RPBE gives Mg2GeSiO6 in R3 (remark: doubtful: it includes the strain energy of another functional's geometry) an enthalpy of formation of -2.18 eV/atom.

MS2 gives Si4C3Ge in #38 (remark: doubtful: it includes the strain energy of another functional's geometry) an enthalpy of formation of 0.26 eV/atom.

SevenNet-l3i5 (machine-learned potential) gives InNi3 in #139 an enthalpy of formation of -0.08 eV/atom. When InNi3 (P63/mmc) is measured, the formation enthalpy is -47.1 kJ/mol (at 298 K).

DFT-PBE predicts that BaCa2PAs in #99 has an enthalpy of formation of -1.04 eV/atom.

DFT (LDA) predicts that L21 Cu2CoSn (remark: not the ground state) has an enthalpy of formation of 0.22 eV/atom.

rVV10 predicts that ordered TlCl0.5I0.5 in #38 has an enthalpy of formation of -0.99 eV/atom.

LAK predicts that BaGe2O5 in #2 (remark: doubtful: it includes the strain energy of another functional's geometry) has an enthalpy of formation of -2.22 eV/atom.

SevenNet-l3i5 (machine-learned potential) gives Cd3CS in #47 an enthalpy of formation of 0.44 eV/atom.

PET-OMat-S (machine-learned potential) gives MnCuTe2 in #164 an enthalpy of formation of -0.09 eV/atom.

PET-OMat-S (machine-learned potential) gives Ru11Ni in P-6m2 an enthalpy of formation of 0.02 eV/atom.

rev-vdW-DF2 gives MoAg in #51 an enthalpy of formation of 0.50 eV/atom.

DFT-PBE gives Y2Sc3Al2N7 in Imm2 an enthalpy of formation of -1.50 eV/atom.

DFT-PBE predicts that ordered Al0.5Ga0.5P in #216 has an enthalpy of formation of -0.53 eV/atom.

DFT-PBEsol predicts that PdSb in #216 has an enthalpy of formation of 0.02 eV/atom.

DFT-PBEsol gives Co5Pd3SiGe3 in #156 an enthalpy of formation of -0.29 eV/atom.

DFT-PBEsol gives ZnSiSb2 in #123 an enthalpy of formation of 0.34 eV/atom.